Crystal; Symmetry; System; Functional; Remark; max. atomic spin moment m_s [μB]; experiment
Ge2HfN8Si2Sn; P1, #1; neutral vacancy on the Ge sublattice (VGe) (site 1 of 2), 28 atoms per supercell; r2SCAN; doubtful; 0.514; -
A-type La2O3; -; neutral vacancy on the La sublattice (VLa), 30-atom supercell at +2% (0001) epitaxial strain; PBE; -; 0.270; -
cubic perovskite BaO3Ti; -; neutral vacancy on the Ba sublattice (VBa), 35 atoms per supercell; PBEsol; -; 0.113; -
ClINi; R3m, #160; -; HSE03; -; 1.537; -
wurtzite AlN; P63mc, #186; neutral Al interstitial (Al_i), 36-atom supercell at +1% (0001) epitaxial strain; PBE; -; 0.484; -
CoV2O6; C2/m; -; LDA+U; -; 2.623; ordered moment 4.77 μB (for Co, including a large orbital part, at 4 K, by neutron diffraction, on a powder)
O8Ti3Zr; C222, #21; As-for-O substitution (AsO) (site 2 of 3), 1 out of 24; PBE; -; 0.327; -
Se2SnZn; Pm, #6; Sb-for-Sn substitution (SbSn), 1 out of 8; PBEsol; -; 0.188; -
Cl4FeNi; C2/m, #12; two-dimensional structure, 2 ML; LDA; -; 3.540; -
NiCO3; R-3c; -; r2SCAN; -; 1.681; ordered moment 1.9 μB (for Ni, at 4.5 K, by neutron diffraction, on a powder)
Br3Cr; R-3, #148; two-dimensional structure, thickness 1 layer; PBEsol; -; 2.766; -
CsRbMnHgF6; F-43m; -; PBE; -; 2.797; -